Calculated properties

| formula | space group | case | functional | result | measured |
|---|---|---|---|---|---|
| SnWMoSe6 | Cm, no. 8 | on the lattice of SnWMoS6 | rVV10 | density of states within about 0.2 eV of the Fermi level 0.284 states/eV per atom | - |
| orthorhombic RuB2 | - | +1% biaxial strain in the (100) plane | HSE06 | volume 8.9 Å³/atom | unstrained RuB2 (Pmmn): volume = 8.97 Å³/atom (diffraction) |